Computed values

GeScInSe4 (space group I-4m2), -1% [001] uniaxial strain | PBEsol | V/N: 23.3 A^3/atom
ZrNbPb2O6 (space group Fm-3m) | PBE | V/N: 14.2 A^3/atom
2H-tin(IV) sulfide (space group P-3m1) | PBE+D3(BJ) | V/N: 22.6 A^3/atom
ordered Ta0.5Nb0.5NiAl2 (space group Cm), at 7.5 gigapascals | PBEsol | V/N: 13.8 A^3/atom
ordered Cd0.25Zn0.75S (space group P3m1) | PET-MAD-S 1.6 (machine-learned potential) | V/N: 20.9 A^3/atom
Co7Mo3Ti3 (space group R3m) | LDA | V/N: 12.0 A^3/atom
In3PSb2 (space group I4/mmm), -0.8% [001] uniaxial strain | PBE | V/N: 26.5 A^3/atom
Mo2W3Ta (space group Cm), -2% [010] uniaxial strain | r2SCAN | V/N: 16.0 A^3/atom
tetragonal BiOCl (space group P4/nmm), -2% uniaxial strain along [001] | r2SCAN+D4 | V/N: 18.5 A^3/atom [observed: unstrained BiOCl (P4/nmm): volume 18.49 Å³/atom (293 K, diffraction)]
rock-salt calcium sulphide, -1.5% (001) biaxial strain | optB88-vdW | V/N: 22.4 A^3/atom [observed: unstrained CaS (Fm-3m): volume 23.03 Å³/atom (diffraction)]
B2 GaCo, -3.6% [110] uniaxial strain | RPBE | V/N: 12.3 A^3/atom [observed: unstrained GaCo (Pm-3m): volume 11.98 Å³/atom (diffraction)]
SiC (space group P-6m2), +3.6% biaxial strain in the (0001) plane | r2SCAN+rVV10 | V/N: 14.9 A^3/atom [observed: unstrained SiC (27-layer polytype, R3m): volume 10.34 Å³/atom (diffraction)]